DFT results

At the r2SCAN+rVV10 level, a sheet of PbAt2 (two layers, parallel, At over Pb) shows a calculated direct gap E_g,dir of 2.269 eV. According to DFT-HSE06, hexagonal Mn2Co2SiGe (P-6m2, no. 187) ((1+1) SL) has a DOS near E_F (about ±0.4 eV) of 0.230 states/eV per atom, a spin polarization near the Fermi level of 1.58 % and a maximum local spin moment of 3.698 Bohr magnetons. According to DFT-HSE06, φ-AgIn2 (I4/mcm) has a calculated E_g of 0.00 eV. When it is measured, the band gap is 0 eV (C16, a metal, no gap). According to HLE16, monoclinic Mg3Cd3S2Te4 (Cm, no. 8) has a hole effective mass (harmonic mean over directions) of 0.554 m₀. At the DFT-PBEsol level, monoclinic Ti2CoRhCu2 (C2/m, no. 12) ((2+2) SL) shows a volume of 12.9 Å3/atom. According to DFT-r2SCAN, HfTiNb4 (Amm2) (1 + 1 superlattice) has a crystal density of 8.938 g/cm^3, an average nearest-neighbor distance of 2.732 angstrom, a lattice constant a of 4.908 angstrom, a lattice constant b of 3.376 angstrom, a cell length c of 13.41 angstrom and an average distance from Ti to its 14 nearest neighbors of 3.083 angstrom. According to DFT-r2SCAN, Ta4CoNi (Cmmm) (2 + 2 superlattice) has a crystal density of 15.11 g/cm^3, an average nearest-neighbor distance of 2.554 angstrom, a lattice constant a of 4.903 angstrom, a lattice constant b of 8.699 angstrom, a cell length c of 17.34 angstrom and an average distance from Ni to its 10 nearest neighbors of 2.591 angstrom. According to EAM (force field), tetragonal ordered Mo0.5W0.5 (P4/nmm, no. 129) ((4+4) SL) has an arithmetic mean of the Voigt and Reuss shear moduli of 139.0 GPa, a modulus of elasticity (Hill average) of 359.2 GPa, a Poisson's ratio ν_H in the Hill approximation of 0.292, a longitudinal wave velocity of the polycrystalline aggregate of 5.668 km s⁻¹, an aggregate shear-wave velocity V_S of 3.073 km s⁻¹ and an elastic-constant Debye temperature T_D of 407.0 K. At the rVV10 level, trigonal ordered Ta0.5Nb0.5S2 (P3m1, no. 156) ((2+2) SL) shows a volume of 19.7 Å3/atom. At the v2-sregTM level, YOs2 (Fd-3m) shows a DOS near E_F (about ±0.4 eV) of 0.960 states/eV per atom. At the DFT-PBEsol level, orthorhombic MnFeCo6Ga4 (Cmmm, no. 65) ((1+1) SL) shows a volume of 11.5 Å3/atom. According to DFT-PBEsol, Cu3Au-type Ni3Mn has a crystal density of 8.913 g/cm^3, an average nearest-neighbor distance of 2.478 angstrom, a lattice constant a of 3.504 angstrom and an average distance from Mn to its 12 nearest neighbors of 2.478 angstrom. Experimentally, it has a = 3.59 Å (295 K). According to DFT-r2SCAN, La2Co2NiPt (Pmma) (1 + 1 superlattice) (remark: doubtful: it includes the strain energy of another functional's geometry) has a formation energy from the elements of -0.32 eV per atom. According to WC, Sr2InSi (Amm2) has a DOS near E_F (about ±0.4 eV) of 0.434 states/eV per atom. According to PET-OMat-S (machine-learned potential), orthorhombic IrCd2Sn2 (Aea2, no. 41) ((1+1) SL) has a formation energy from the elements of -0.02 eV per atom. At the SevenNet-0 (machine-learned potential) level, tetragonal Y2TaNbO8 (I-4, no. 82) ((1+1) SL) shows a formation energy from the elements of -3.20 eV per atom. At the DFT-r2SCAN level, tetragonal TaNbAu6Zn4 (P4/mmm, no. 123) ((1+1) SL) shows a DOS near E_F (about ±0.4 eV) of 0.387 states/eV per atom. At the DFT-r2SCAN level, tetragonal BaSnN2 (I-42d, no. 122) shows a volume of 18.6 Å3/atom. At the WC level, monoclinic Pt2Cu3Au3 (P2/m, no. 10) ((1+1) SL) shows a calculated E_g of 0.00 eV. According to DFT-PBEsol, tetragonal LaVO4 has a volume of 14.9 Å3/atom. In experiments on LaVO4 (P21/c), the volume is 13.90 Å³/atom (293 K, diffraction). According to MS0, monoclinic In3GaTeSeS2 (Pm, no. 6) ((2+2) SL) has a calculated E_g of 0.92 eV. According to DFT-r2SCAN, ZrTa3AlSn (Aem2) (1 + 1 superlattice) has a crystal density of 11.29 g/cm^3, an average nearest-neighbor distance of 2.737 angstrom, a lattice constant a of 9.330 angstrom, a lattice constant b of 5.426 angstrom, a cell length c of 9.058 angstrom and an average distance from Sn to its 10 nearest neighbors of 2.845 angstrom. At the HSE12+SOC level, orthorhombic BaIrS2 (Cmcm, no. 63) shows a calculated E_g of 0.00 eV. According to DFT-PBEsol, orthorhombic AgAuGa2S4 (P2221, no. 17) ((2+2) SL) has a formation energy from the elements of -0.45 eV per atom. According to SevenNet-l3i5 (machine-learned potential), cubic CsKRuI6 (F-43m, no. 216) ((1+1) SL) has an elastic-constant Debye temperature T_D of 81.12 K. According to DFT-r2SCAN, Hf3Zr3GeBi2 (P-6) (1 + 1 superlattice) has a DOS near E_F (about ±0.4 eV) of 0.704 states/eV per atom. According to SevenNet-0 (machine-learned potential), orthorhombic Zr3GaC (Cmcm, no. 63) has a B_0 of 104 GPa. At the PET-OMat-S (machine-learned potential) level, trigonal ZrNbC (P3m1, no. 156) ((1+1) SL) shows an arithmetic mean of the Voigt and Reuss shear moduli of 53.82 GPa, a modulus of elasticity (Hill average) of 144.9 GPa, a frequency of the highest optical mode at Γ in the computed cell of 565.6 cm⁻¹, a Poisson's ratio ν_H in the Hill approximation of 0.346, a longitudinal wave velocity of the polycrystalline aggregate of 5.739 km s⁻¹ and an aggregate shear-wave velocity V_S of 2.784 km s⁻¹. According to TPSS, Sr2Ni2Cu2SiGe (P3m1) (1 + 1 superlattice) has a DOS near E_F (about ±0.4 eV) of 0.486 states/eV per atom. According to PET-OMat-S (machine-learned potential), rhombohedral Sc4SbAsS2 (R-3m, no. 166) ((2+2) SL) has a formation energy from the elements of -1.50 eV per atom. At the DFT-r2SCAN level, tetragonal HfZrTa2Ge2 (I4mm, no. 107) shows a volume of 18.4 Å3/atom. At the DFT-PBEsol level, A15 Mo3Ga shows a formation energy from the elements of -0.20 eV per atom. When it is measured, the formation enthalpy is -66.4 kJ/mol (powder, high-temperature direct synthesis calorimetry).